DFT results

Crystal & Space group & System & measured & Theory & Remark & Result \\
\hline
Ag$_{5}$Sn$_{4}$ intermetallic & I4/mmm, tetragonal & - & - & SCAN+rVV10 & - & density of states within about 0.2 eV of the Fermi level 0.324 states/eV per atom \\
MgCd2Sc6Pb3 & C2/m & - & - & MACE-MPA-0 (machine-learned potential) & - & lowest optical phonon at the zone centre (negative if imaginary) 49.79 cm⁻¹ \\
Mg$_{3}$N$_{2}$ (magnesium nitride) & R-3c, rhombohedral & - & - & PBEsol & - & volume 12.0 Å³/atom \\
SnV$_{2}$S$_{5}$Te & P3m1, trigonal & ε$_{biax}$ = +1% in the (0001) plane & - & PBEsol+DMFT & - & largest lasting moment of a d shell in the paramagnet 0.694 μB; largest instantaneous moment of a d shell 1.914 μB; mass enhancement of the quasiparticles 1.601 \\
Pd$_{5}$Sn$_{2}$ intermetallic & P4/mmm, tetragonal & - & - & r2SCAN & - & volume 17.3 Å³/atom \\
CsKGe$_{2}$As$_{2}$ & P3m1, trigonal & - & - & r2SCAN & - & volume 29.3 Å³/atom \\
Zr2VAl3 & R-3m & spins alternating (10-10) planes & - & HSE06 & - & theoretical band gap 0.00 eV \\
AgTlVF$_{6}$ (silver thallium vanadium fluoride) & F-43m, cubic & - & - & PET-OMat-S (machine-learned potential) & - & bulk modulus 36 GPa \\
beta-TeO2 & Pbca & at 6 GPa & TeO2 (Pbca): a = 5.464, b = 5.607, c = 12.035 Å (diffraction, on the paper's own axes); TeO2 (tellurite, Pbca) at ambient pressure: density 5.9 g/cm³ & HSE06+D3 & - & lattice constant a 4.991 Å; lattice constant b 5.588 Å; lattice constant c 11.76 Å; density 6.463 g/cm³; mean distance to the nearest neighbour 1.906 Å; shortest distance from Te to its first shell of neighbours 1.899 Å \\
HfZrCoSi2 & I-4m2 & - & - & MACE-MPA-0 (machine-learned potential) & - & formation energy -0.60 eV/atom \\
Pb$_{2}$Ge$_{3}$HgTe$_{6}$ & C2/m, monoclinic & - & - & PET-OMAD-S (machine-learned potential) & - & shear modulus (Hill average) 21.42 GPa; Young's modulus (Hill average) 55.93 GPa; Poisson's ratio (Hill average) 0.306; longitudinal speed of sound in a polycrystal 3.135 km/s; transverse speed of sound in a polycrystal 1.659 km/s; elastic Debye temperature 180.9 K \\
Rb$_{2}$PdF$_{3}$Cl & Amm2, orthorhombic & - & - & HSE06 & - & theoretical band gap 3.60 eV \\
La$_{2}$Ag$_{3}$Al intermetallic & Fmmm, orthorhombic & - & - & PBEsol & - & formation energy -0.31 eV/atom \\
YTiF$_{6}$ (yttrium titanium fluoride) & Fm-3m, cubic & ε$_{biax}$ = +0.5% in the (110) plane & - & HSE06 & - & magnetic moment 0.12 μB/atom \\
W$_{2}$FePt$_{9}$ intermetallic & P4/mmm, tetragonal & - & - & HSE06 & - & volume 15.1 Å³/atom \\
BiOI & - & sheet & - & rSCAN & - & electron affinity 4.77 eV \\
HfNbAg intermetallic & I4mm, tetragonal & at the lattice parameters of HfZrAg & - & r2SCAN & - & elastic constant C44 37.31 GPa \\
Y$_{2}$MnNi$_{4}$P$_{3}$ (yttrium manganese nickel phosphide) & P-4m2, tetragonal & - & - & MACE-MPA-0 (machine-learned potential) & - & volume 14.5 Å³/atom \\
CrIBr$_{2}$ & C2, monoclinic & AFM stacking of FM (100) layers & - & HSE06 & doubtful: it includes the strain energy of another functional's geometry & energy relative to the ferromagnetic start 14.20 meV per Cr atom \\
Cr3WTi2C6 & C2/m & -1.5% uniaxial strain along [010] & - & PET-OMat-S (machine-learned potential) & - & volume 9.4 Å³/atom \\
CuGaOSe & P3m1, trigonal & - & - & MACE-MPA-0 (machine-learned potential) & - & formation energy -0.65 eV/atom \\
CoPd$_{4}$In$_{3}$ intermetallic & P2/m, monoclinic & ε$_{biax}$ = -0.8% in the (001) plane & - & HSE06 & - & theoretical band gap 0.00 eV \\
Li3PO4 & Pnma & +2% biaxial strain in the (010) plane & - & r2SCAN & - & longest distance from O to its first shell of neighbours 1.549 Å; strain normal to the (010) plane -1.625 % \\
ZrNi$_{2}$Ge$_{3}$ (zirconium nickel germanide) & I4/mmm, tetragonal & - & - & PET-OMat-S (machine-learned potential) & - & bulk modulus 130 GPa \\